Calculations on Mg2SnGeP4 (I-4) with r²SCAN yield a formation energy of -0.40 eV/atom. With r²SCAN, we obtain for Ag2GeO3 (P212121) a formation energy of -0.98 eV/atom. Calculations on Ag2Mn3V3O12 (C2/c, #15) with r2SCAN+U yield a formation energy of -1.99 eV/atom. Calculations on Bi2NiO6 (P42/mnm) with r²SCAN yield a formation energy of -0.98 eV/atom. With r²SCAN, we obtain for a random solid solution of Al0.625Mo0.375N (P63mc, #186) a formation energy of -0.91 eV/atom. Calculations on Ba2Ni3O8 (C2/m, #12) with r2SCAN+U yield a formation energy of -1.45 eV/atom. With r2SCAN+rVV10, we obtain for a random solid solution of WTe1.5Se0.5 (P63/mmc, #194) a formation energy of -0.20 eV/atom. With r²SCAN, we obtain for Bi2Ir2O7 (Fd-3m) a formation energy of -1.11 eV/atom. With r²SCAN, we obtain for Pt5InP (P4/mmm) a formation energy of -0.51 eV/atom. With r2SCAN+rVV10, we obtain for a random alloy of Pb0.255Ba0.745S (Fm-3m) a formation energy of -1.99 eV/atom. Calculations on a random solid solution of CaCo0.75Mg0.25Si2O6 (C2/c, #15) with r2SCAN+U yield a formation energy of -2.98 eV/atom. With r2SCAN+rVV10, we obtain for a random solid solution of CdGe0.375Si0.625As2 (I-42d, #122) a formation energy of -0.17 eV/atom. Calculations on a random solid solution of Ca0.25Sc0.75Cu2Si2 (I4/mmm, #139) with r²SCAN yield a formation energy of -0.50 eV/atom. Calculations on a random solid solution of AlSb0.927N0.073 (F-43m, #216) with r2SCAN+rVV10 yield a formation energy of -0.23 eV/atom. Calculations on a random solid solution of Bi1.467As0.533Te3 (R-3m, #166) with r2SCAN+rVV10 yield a formation energy of -0.18 eV/atom. With r2SCAN+rVV10, we obtain for P2O3 (diphosphorus trioxide) (P21, #4) a formation energy of -1.65 eV/atom. Experiment gives P4O6 (P21/m) a formation enthalpy of -1640.1 kJ/mol (298 K). With r²SCAN, we obtain for a random alloy of SrZr0.125Sn0.875O3 (I4/mcm) (remark: The cell didn't keep the structure that is given, since the atoms of one kind of site moved 0.38 Å together and its atoms lie 0.29 Å (rms) from their sites, so its values are those of a distorted form) a formation energy of -2.62 eV/atom. With r2SCAN+rVV10, we obtain for Ba4PtCu (P2/m, #10) a formation energy of -0.29 eV/atom. With r2SCAN+U, we obtain for a random solid solution of V0.5Rh1.5O3 (R-3c, #167) a formation energy of -1.36 eV/atom. With r²SCAN, we obtain for a random solid solution of Fe0.25Al0.75Pt3 (Pm-3m, #221) a formation energy of -0.61 eV/atom. Calculations on La2Ir (P-3m1) with r2SCAN+rVV10 yield a formation energy of -0.59 eV/atom. With r²SCAN, we obtain for CrCoP (Pnma, #62) a formation energy of -0.56 eV/atom. With r²SCAN, we obtain for rock salt strontia a formation energy of -2.98 eV/atom. Measurements on SrO (Fm-3m) find a formation enthalpy of -590.4 kJ/mol (298 K). Calculations on a random solid solution of ScGe0.5Si0.5 (Cmcm, #63) with r²SCAN yield a formation energy of -0.88 eV/atom. Calculations on TaFeP (Pnma, #62) with r²SCAN yield a formation energy of -0.73 eV/atom. Calculations on SbTe2Se6 (C2/m, #12) with r2SCAN+rVV10 yield a formation energy of -0.06 eV/atom. With r²SCAN, we obtain for a random solid solution of Co0.233Ru0.767Ga (Pm-3m, #221) a formation energy of -0.29 eV/atom. With r²SCAN, we obtain for zircon-type YAsO4 (I41/amd) a formation energy of -2.62 eV/atom. With r2SCAN+U, we obtain for Sr2La2Cr3MoO12 (C2/m) a formation energy of -2.96 eV/atom. Calculations on MnMoN2 (P63/mmc, #194) with r²SCAN yield a formation energy of -0.65 eV/atom. Calculations on rock salt scandium phosphide (Fm-3m, #225) with r²SCAN yield a formation energy of -1.69 eV/atom. Experiment gives it a formation enthalpy of -343 kJ/mol (298 K, Knudsen effusion at 1767-2209 K). With r²SCAN, we obtain for a random solid solution of LaTiCrAl20 (Fd-3m, #227) a formation energy of -0.19 eV/atom.